DFT results

zircon-type HfSiO4 by DFT-r2SCAN -> volume 11 Å³ per atom; vs measured: volume = 10.73 Å³/atom (diffraction)
monoclinic SiO2(010) slab [Cc, no. 9], 12.8 Å slab by MACE-MPA-0 (machine-learned potential) -> surface energy 1.7 J/m²; vs measured: SiO2 (amorphous): mean surface energy = 0.26 J/m² (siloxane (Si-O-Si) surface)
TaVO4 [Cmmm], Cl substituting for O (next to 1 Ta and 2 V), 25% Cl by DFT-r2SCAN -> density of states within about 0.4 eV of the Fermi level 0.315 states/eV per atom, spin polarisation near the Fermi level 83.64 %, net spin moment of the cell 3 μB, largest spin moment on one atom 1.944 μB
TaPtSi2 [Pmn21], (100) surface, 5.2 Å film by DFT-PBEsol -> calculated band gap 0.0 eV
orthorhombic Ga2AlSb3(100) slab [Imm2, no. 44], 4.4 Å slab by MACE-MPA-0 (machine-learned potential) -> surface energy 0.4 J/m²
trigonal Ga3AlAs4 [P3m1, no. 156], neutral Al on the Ga site (site 1 of 3), 32-atom cell, chemical potentials of the pure elements by PET-OMAD-S+D3(BJ) (machine-learned potential) -> formation energy -0.2 eV
orthorhombic TiNiGe(100) slab [Pnma, no. 62], 12.4 Å slab by PW91 (remark: doubtful: it includes the strain energy of another functional's geometry) -> surface energy 2.3 J/m²
TiNbSi2 [Cmmm], (010) surface, 6.7 Å film by DFT (LDA) -> density of states within about 0.2 eV of the Fermi level 0.823 states/eV per atom
trigonal NiCuAl [P3m1, no. 156] by DFT-PBE -> lattice constant a 2.687 Å, lattice constant c 6.035 Å
Hf2GeSi3 [C2], (100) surface, 8.8 Å film by DFT-PBE -> work function 4.0 eV
orthorhombic Pd2Ni3(001) slab [Immm, no. 71], 13.3 Å slab by PET-OMat-S (machine-learned potential) -> surface energy 1.6 J/m²
InAlSe2, 2D sheet by PET-OMat-S (machine-learned potential) -> highest zone-centre vibration of the computed cell 379.6 cm⁻¹
tetragonal K2MgCl4(100) slab [I4/mmm, no. 139], 9.8 Å slab by HSE06@PBE -> electron affinity 1.4 eV
galena (PbS), Cl substituting for S, on 1 of 16 sublattice sites by PET-OMAD-S (machine-learned potential) -> substitution energy -0.4 eV
Cd3Hg3S5Se [P3m1], Al substituting for Hg (site 2 of 3), 1 in 9 by DFT-PBEsol -> substitution energy -1.6 eV
CsScBr3 [Pm-3m] by DFT-PBE -> density of states within about 0.4 eV of the Fermi level 0.619 states/eV per atom, shear modulus (Hill average) 15.42 GPa, Young's modulus (Hill average) 38.89 GPa, elastic constant C11 53.52 GPa, elastic constant C12 13.91 GPa, elastic constant C44 13.03 GPa
trigonal LiSbTe2(10-10) slab [P-3m1, no. 164], 14.8 Å slab by optB88-vdW -> surface energy 0.4 J/m²
orthorhombic CoFe(010) slab [Cmme, no. 67], 7.9 Å slab by MEAM (force field) -> surface energy 2.2 J/m²
trigonal PbBr2 [P-3m1, no. 164], 2D sheet, 1L by DFT-r2SCAN -> calculated smallest direct gap 3.609 eV; vs measured: bulk PbBr2 (Pnma): optical gap = 3.97 eV (8 K, polarized reflectance)
rhombohedral PtCoO2(11-20) slab [R-3m, no. 166], 8.4 Å slab by r2SCAN+rVV10 -> density of states within about 0.2 eV of the Fermi level 0.384 states/eV per atom
SnSi2Ge [Cm] by DFT-PBE -> density 4.127 g/cm³, mean distance to the nearest neighbour 2.464 Å, lattice constant a 13.75 Å, lattice constant b 4.121 Å, lattice constant c 7.139 Å, β of the conventional cell 99.97 °
Ga3As2Sb [Imm2] by revPBE -> calculated band gap 0.0 eV
cubic AlInGa6Sb8 [F-43m, no. 216] by DFT-r2SCAN -> volume 30 Å³ per atom
tetragonal Cr2SeTe [P4mm, no. 99], 2D sheet, 3 layers thick by DFT-PBE (remark: doubtful) -> work function 3.8 eV